Within BEEF-vdW, the (100) surface of CdHg₄S₂Se₃ (space group Imm2) (d_slab = 6.4 Å) is found to have a calculated direct band gap of 0.833 eV.

Within HSE, the (010) surface of Rb₅ClI₄ (space group Immm) (d_slab = 10.8 Å) is found to have a calculated direct band gap of 4.784 eV.

Within LDA, the (001) surface of wolframite-type magnesium molybdate (d_slab = 4.9 Å) is found to have a calculated direct band gap of 3.757 eV. Experiment gives MgMoO4 (C2/m) an optical gap of 4.97 eV (the energy at which the edge's Urbach tails converge, from 100 to 500 K, by optical absorption, on a single crystal).

Within HSEsol, GaAl₂As₃ (space group Cmc2₁) is found to have a calculated direct band gap of 2.062 eV and a harmonic mean of the directional hole effective masses of 0.263 m0.

The (110) surface of tantalum nitride (space group I4₁md) (d_slab = 13.3 Å) was studied in HISS+SOC, where its calculated direct band gap equals 0.947 eV.

Within r²SCAN, the (100) surface of Hf₂PtSi₂ (space group P4/mbm) (d_slab = 6.3 Å) is found to have a calculated direct band gap of 0.425 eV.

rubidium hafnium chloride (space group R3̄) was studied in N12-SX, where its calculated direct band gap equals 5.564 eV.

Within HSE12, the (001) surface of barite (barium sulfate) (d_slab = 7.1 Å) is found to have a calculated direct band gap of 7.258 eV.

The (112̄0) surface of InAl₄N₂P₃ (space group R3m) (d_slab = 3.6 Å) was studied in HSE12s+SOC, where its calculated direct band gap equals 2.740 eV.

Within rev-vdW-DF2, an atomically thin sheet of delta-gallium selenide (space group P6₃mc) (layer count 3) is found to have a calculated direct band gap of 1.137 eV. In experiments on GaSe (P63mc), the band gap is 2.3 eV (film, 3 layers, 77 K, scanning tunnelling spectroscopy).

ZnTa2O6 (space group Imm2) was studied in r²SCAN, where its calculated direct band gap equals 3.462 eV. When ZnTa2O6 (Pbcn) is measured, the band gap is 4.36 eV.

Within r²SCAN, the (010) surface of Cu2CdGeS3Se (space group Cm) (7.8 Å film) is found to have a calculated direct band gap of 1.585 eV.